Simulation summary

Within PBEsol, α-cadmium(II) sulfate is found to have a calculated band gap of 3.27 eV.
Within PET-OMat-S (machine-learned potential), InBNSb (P3m1) is found to have an atomic volume of 17.8 Å^3/atom.
Al2SbAs (F-43m) was studied in HSE06@PBE, where its calculated band gap equals 1.11 eV.
TiSiC2 (P63mc) was studied in PBE, where its density equals 3.511 g cm⁻³, its mean nearest-neighbour distance equals 1.925 Å, its cell parameter a equals 3.237 Å, its unit-cell parameter c equals 10.42 Å and its average Ti-site bond length (4 nearest neighbors) equals 2.019 Å.
In2GaAlSb4 (I-4) was studied in PBE+D3 (remark: doubtful: it includes the strain energy of another functional's geometry), where its heat of formation equals -0.14 eV atom⁻¹.
LiSr4Mg (I422) (-1.5% biaxial strain in the (100) plane) was studied in MACE-MPA-0 (machine-learned potential), where its atomic volume equals 42.5 Å^3/atom.
Within SevenNet-l3i5 (machine-learned potential), Sr2SbH (P4/mmm) is found to have a heat of formation of -0.86 eV atom⁻¹.
Within LDA, NiClBr (R3m) (remark: doubtful: it includes the strain energy of another functional's geometry) is found to have a heat of formation of -0.64 eV atom⁻¹.
NiFe (Cm) (+2% biaxial strain in the (001) plane, other dimensions held) was studied in MEAM (force field), where its E_strained − E_unstrained equals 10.56 meV/atom and its average in-plane stress (σxx + σyy)/2 (tensile > 0) equals 6.971 GPa.
CaGe2O5 (P-1) (+1.5% uniaxial strain along [010]) was studied in r2SCAN, where its electron band mass equals 0.35 m0.
Within PBE, AlB2-type VB2 (P6/mmm) is found to have an atomic volume of 7.8 Å^3/atom. Measurements on it find a volume of 7.93 Å³/atom (295 K, diffraction).
Within revPBE, CsCl-type AlPd is found to have a mean density of states in a window of roughly ±0.2 eV centred on EF of 0.325 states/eV per atom.